Calculated properties

Be4Te3O (Amm2, orthorhombic)
functional: DFT-r2SCAN
avg. distance from Te to its 4 NNs: 2.438 Å

La2B2O4SeS (Cm, monoclinic)
functional: DD-PBE0+SOC
calculated Eg^dir: 4.829 eV

A-type Y2O3 (P-3m1), +2.25% uniaxial strain along [1-100], other dimensions held
functional: DFT-HSE06
calculated energy band gap: 5.61 eV
expt.: unstrained Y2O3 (cubic, Ia-3): band gap = 5.6 eV

epsilon-Ti2N (P42/mnm)
functional: DFT-PBEsol
bulk modulus B: 218 GPa

Mn2Bi (P4/nmm, tetragonal)
functional: PET-OMat-S (machine-learned potential)
remark: not the ground state; without LO-TO splitting
highest phonon wavenumber at q = 0 (without LO–TO splitting): 201 cm-1

CuPdAg4 (Pmmm, orthorhombic)
functional: DFT-PBEsol
remark: without LO-TO splitting
highest phonon wavenumber at q = 0 (without LO–TO splitting): 200 cm-1

LuRu3B2 (P6/mmm)
functional: DFT-r2SCAN
product of resistivity and electron mean free path along the c direction: 8.415 10⁻¹⁶ Ω m²

Ga3AlPAs3 (P3m1), +2% biaxial strain in the (0001) plane
functional: DFT-HSE06
calculated energy band gap: 1.32 eV

ordered InP0.6As0.4 (C2, monoclinic)
functional: DFT-PBEsol
Voigt–Reuss–Hill shear modulus: 29.93 GPa
Young's modulus E in the Hill approximation: 77.39 GPa
Poisson's ratio νH in the Hill approximation: 0.293
calculated Vickers hardness (empirical relation): 4.520 GPa
longitudinal sound velocity vl (polycrystalline): 4.463 km/s

ZnCd4S2Te3 (R3m, rhombohedral)
functional: PET-MAD-S 1.6 (machine-learned potential)
remark: without LO-TO splitting
highest phonon wavenumber at q = 0 (without LO–TO splitting): 300 cm-1

Sc3InYN5 (Imm2, orthorhombic)
functional: PET-OMAD-S (machine-learned potential)
atomic volume: 12.1 A^3/atom

Ir4Mg4AlB (C2/m, monoclinic)
functional: DFT-r2SCAN
lowest optical phonon frequency at Γ (imaginary shown as negative): 84.03 cm-1

Mn3FeNi2 (P4/mmm, tetragonal), -1.5% (110) biaxial strain
functional: DFT-r2SCAN
cell parameter a: 2.894 Å
unit cell dimension c: 8.614 Å
density: 7.783 g cm⁻³
average nearest-neighbor distance: 2.465 Å
shortest Ni nearest-neighbour distance: 2.452 Å
maximum first-shell Ni–neighbour separation r_max: 2.907 Å

ordered AlP0.2Sb0.8 (I-4, tetragonal)
functional: LAK
atomic volume: 28.4 A^3/atom

ordered Hf0.5Zr0.5O2 (Pmn21, orthorhombic), [100] axis strained uniaxially by -3%
functional: DFT-PBEsol
calculated Eg^dir: 2.662 eV

MgGa2As2O7 (R32, rhombohedral)
functional: MACE-MPA-0 (machine-learned potential)
formation energy from the elements: -1.80 eV per atom

Tl2HSBr (P21/m, monoclinic)
functional: DFT-r2SCAN
mean nearest-neighbour (NN) separation for sulfur: 1.348 Å

rutile SnO2 (P42/mnm), +2% biaxial strain in the (100) plane
functional: optB88-vdW
calculated energy band gap: 0.55 eV
expt.: unstrained SnO2 (rutile, P42/mnm): band gap = 3.6 eV (direct, low temperature)

La2RuAgC (P4/mmm)
functional: DFT-PBEsol
bulk modulus B: 99 GPa

Nb2BP (P63/mmc, hexagonal)
functional: PET-OMAD-S (machine-learned potential)
remark: without LO-TO splitting
highest phonon wavenumber at q = 0 (without LO–TO splitting): 607 cm-1

ZnSe, +2.25% [110] uniaxial strain, lateral dimensions fixed
functional: LDA+U
remark: without LO-TO splitting
highest phonon wavenumber at q = 0 (without LO–TO splitting): 214 cm-1
expt.: unstrained ZnSe (zinc blende, F-43m): highest zone-centre phonon = 205 cm⁻¹ (powder, 300 K, Raman scattering)

Pt7Ni2 (P-31m, trigonal)
functional: DFT-HSE06
average DOS within approximately ±0.2 eV of the Fermi level: 0.508 states/eV per atom
spin polarization near the Fermi level: -8.33 %
maximum local spin moment: 1.487 μB

NiPt2Au9 (C2/m, monoclinic), -1.5% (001) biaxial strain
functional: PET-OMat-S (machine-learned potential)
lowest optical phonon frequency at Γ (imaginary shown as negative): 26.47 cm-1

CaZn3In (I4mm, tetragonal)
functional: DFT-PBEsol
average DOS within approximately ±0.2 eV of the Fermi level: 0.428 states/eV per atom

ordered Mg0.5Hg0.5O (R-3m, rhombohedral), at p = 8 GPa
functional: DFT-r2SCAN
atomic volume: 12.5 A^3/atom

InGaAl4P2Bi4 (Cm, monoclinic)
functional: r2SCAN+SOC
formation energy from the elements: -0.14 eV per atom

Li2B2STe2Se (C2)
functional: DFT-PBEsol
directionally averaged hole effective mass (harmonic mean): 0.333 m₀
Voigt–Reuss–Hill shear modulus: 27.08 GPa
Young's modulus E in the Hill approximation: 68.83 GPa
Poisson's ratio νH in the Hill approximation: 0.271
longitudinal sound velocity vl (polycrystalline): 4.424 km/s

AgIn2 (P4/mmm, tetragonal)
functional: DFT-r2SCAN
product of resistivity and electron mean free path along the c direction: 12.93 10⁻¹⁶ Ω m²

Sc2NiIn (P4/mmm)
functional: DFT-PBEsol
atomic volume: 18.4 A^3/atom

Zr3ScAg4 (I4mm, tetragonal)
functional: DFT-PBEsol
remark: without LO-TO splitting
highest phonon wavenumber at q = 0 (without LO–TO splitting): 233 cm-1

KTlCu2Br4 (I222, orthorhombic)
functional: DFT-r2SCAN
calculated energy band gap: 2.62 eV

NiAs-type BaO (P63/mmc, hexagonal), [1-100] axis strained uniaxially by -2.4%
functional: DFT-PBEsol
remark: without LO-TO splitting
highest phonon wavenumber at q = 0 (without LO–TO splitting): 431 cm-1
expt.: unstrained BaO (Fm-3m): highest zone-centre phonon = 146 cm⁻¹ (infrared TO mode)